## zeta-niobia, uniaxial strain ε = -1% along [010]
DFT-PBE results
volume: 12.4 Å³ per atom
experiment: unstrained Nb2O5 (C2/c): volume 11.91 Å³/atom (diffraction)

## Cd3SSeTe [P3m1]
PET-OMat-S+D3(BJ) (machine-learned potential) results
volume: 29.4 Å³ per atom

## ordered PbZr0.5Hf0.5O3 [#25]
DFT-PBE results
volume: 14.7 Å³ per atom

## ordered Sc0.4In0.2Al0.4N [#166]
MACE-MPA-0 (machine-learned potential) results
volume: 10.6 Å³ per atom

## TaTiCo6Al4 [#25], -0.5% (001) biaxial strain
PET-OMat-S (machine-learned potential) results
volume: 12.4 Å³ per atom

## PtNiCu2Al4 [#47], -2% (001) biaxial strain
DFT (r2SCAN) results
volume: 12.9 Å³ per atom

## HfZrSnS6 [#156]
PBE+D3(BJ) results
volume: 21.9 Å³ per atom

## A-type lanthanum(III) oxide, +1% (0001) biaxial strain
PBE+D3(BJ) results
volume: 16.6 Å³ per atom
experiment: unstrained La2O3 (Ia-3): volume 18.62 Å³/atom (diffraction)

## ordered Sc0.5Ga0.5N [#166]
r2SCAN+rVV10 results
volume: 10.4 Å³ per atom

## AlAs (aluminium arsenide) [#205]
DFT-PBE results
volume: 21.6 Å³ per atom
experiment: AlAs (F-43m): volume 22.67 Å³/atom (diffraction)

## Fe3PtNi4 [R-3m]
EAM (force field) results
volume: 11.3 Å³ per atom

## L11 PtCo [#166]
DFT-PBE results
volume: 13.6 Å³ per atom
experiment: PtCo (P4/mmm): volume 13.34 Å³/atom (diffraction)

## TaC (tantalum monocarbide) [#186]
DFT-PBE results
volume: 14.1 Å³ per atom
experiment: TaC (Fm-3m): volume 11.04 Å³/atom (diffraction)

## YInGa4N6 [Cm]
PET-MAD-S 1.6+D3(BJ) (machine-learned potential) results
volume: 12.8 Å³ per atom

## MnFeGa2F10 [#12], -1.5% (001) biaxial strain
DFT-PBE results
volume: 13.3 Å³ per atom

## GaB5N3P3 [#187], at 0.5 GPa
rev-vdW-DF2 results
volume: 13.0 Å³ per atom

## ordered LiBr0.75Cl0.25 [#221]
PBEsol+D3 results
volume: 18.6 Å³ per atom

## MgSe (magnesium selenide) [#186]
PET-OMat-S (machine-learned potential) results
volume: 27.0 Å³ per atom

## GeSi5N8 [I-4], -2% uniaxial strain along [110]
DFT-PBEsol results
volume: 9.8 Å³ per atom

## ordered Sn0.4375Ge0.125Si0.4375 [#156], at 1 GPa
GFN1-xTB (tight binding) results
volume: 26.4 Å³ per atom

## ThTc2Si2 [#139], -0.8% (001) biaxial strain
DFT-PBEsol results
volume: 17.3 Å³ per atom

## ordered GaTe0.25Se0.5S0.25 [#156]
DFT (LDA) results
volume: 24.0 Å³ per atom

## Ni5Si3 [#65]
DFT-PBE results
volume: 11.1 Å³ per atom

## Sn5MgO6 [#99]
PBE+D3(BJ) results
volume: 17.3 Å³ per atom